Simulation summary

MgZn2Al2 (100) (I4/mmm), 7.7 Å thin film by TM => computed band gap 0.0 eV
MgAg3ZnGa (001) (P21/m), 8.9 Å thin film by rMS-RPBEl => computed band gap 0.0 eV
Ge2SeTe (R3m) by GW (G₀W₀@r²SCAN) => computed band gap 0.6 eV
NiGeO3 (0001) (R-3), 4.5 Å thin film by HISS => computed band gap 5.5 eV
Ga2Al2S2TeSe3 (P1) by HSE => computed band gap 3.0 eV
WMoCrC3 (P3m1) by GGA-PBEsol => computed band gap 0.0 eV
CdGa4Bi4S (010) (R3m), 8.9 Å thin film by HSE => computed band gap 1.0 eV
MnFe2Ni (110) (P4mm), 5.2 Å thin film by HSE => computed band gap 0.0 eV
Sc2PAsO8 (Cmmm) by PBE0 => computed band gap 3.4 eV
Nb4Au (100) (C2/m), 6.7 Å thin film by HSEsol => computed band gap 0.0 eV
SrGeOSe2 (P212121) by r²SCAN+rVV10 => computed band gap 2.8 eV; vs measured: band gap = 3.16 eV (UV-vis diffuse reflectance)
MoReS3Te (Pmn21), sheet, 1L nanosheet by MS-B86bl => computed band gap 0.0 eV
Pb3ZnSTe3 (Amm2) by r²SCAN => computed band gap 1.0 eV
LaIr2SnSb (100) (P4/nmm), 8.8 Å thin film by HSE => computed band gap 0.0 eV
Zn2SnSiN4 (010) (Pmn21), 11.2 Å thin film by TASK => computed band gap 2.2 eV
Zr2Co3Si4 (Cmce), (110) surface, 9.6 Å film by DFT-LDA => computed band gap 0.0 eV
AuSb (110) (Fm-3m), 8.0 Å thin film by HSE => computed band gap 0.0 eV
SrCaPd2Ag2 (Imm2) by HSE => computed band gap 0.0 eV
NiAs-type palladium monotelluride (10-10), 14.4 Å thin film by r²SCAN => computed band gap 0.0 eV; vs measured: bulk PdTe (P63/mmc): band gap = 0 eV (a metal, no gap)
SrHg2InBi (C2/m) by LDA (VWN) => computed band gap 0.0 eV
VNiGa (P63/mmc) by WC => computed band gap 0.0 eV
TiAl3N4 (I4/mmm) by HSE => computed band gap 0.0 eV
Cd4Zn6Se3STe6 (Cm) by HSE => computed band gap 1.1 eV
CrCo5Ga4 (110) (P4/mmm), 4.0 Å thin film by GGA-PBEsol => computed band gap 0.0 eV